HSE gives SnTi2O6 (Fddd) a calculated least direct gap of 4.28 eV, a calculated band gap with spin-orbit coupling of 4.28 eV, a density of 4.73 g/cm³ and an energy above competing phases of 48 meV/atom.
HSE predicts that FrBO2 (Pnma) has a calculated least direct gap of 4.87 eV.
HSE predicts that LuTe2 (C2/m) has a calculated least direct gap of 1.42 eV and a calculated band gap with spin-orbit coupling of 0.57 eV.
r²SCANh gives Ag3SBr (Cmcm) a calculated least direct gap of 1.46 eV, a calculated band gap with spin-orbit coupling of 1.41 eV, a density of 6.39 g/cm³ and an energy above competing phases of 28 meV/atom. Experimentally, Ag3SBr (cubic anti-perovskite, Pm-3m) has a band gap of 0.97 eV (film, photothermal deflection spectroscopy).
HSE gives BAsO4 (C2221) a calculated least direct gap of 6.38 eV.
HSE gives Mg2BiTe2 (P-3m1) a calculated least direct gap of 0.27 eV and a calculated band gap with spin-orbit coupling of 0.15 eV.
HSE predicts that Be2SrP2 (P-3m1) has a calculated least direct gap of 1.78 eV and a calculated band gap with spin-orbit coupling of 1.21 eV.
HSEsol predicts that TaBiBa2O6 (R-3) has a calculated least direct gap of 3.50 eV, a calculated band gap with spin-orbit coupling of 2.90 eV, a density of 8.25 g/cm³ and an energy above competing phases of 14 meV/atom. In experiments on TaBiBa2O6 (R-3), the band gap is 3.2 eV (film, 40 nm, optical absorption).
HSE predicts that AlBe3N3 (R3m) has a calculated least direct gap of 6.32 eV.
r²SCAN predicts that PbO2 (Pnma) has a calculated least direct gap of 0.26 eV.
HSE predicts that Ba2TaN3 (C2/c) has a calculated least direct gap of 3.01 eV and a calculated band gap with spin-orbit coupling of 2.99 eV.
r²SCANh gives Al4BeMgAgLi3Se2S8 (P1) a calculated least direct gap of 4.27 eV, a calculated band gap with spin-orbit coupling of 4.26 eV, a density of 2.79 g/cm³ and an energy above competing phases of 36 meV/atom.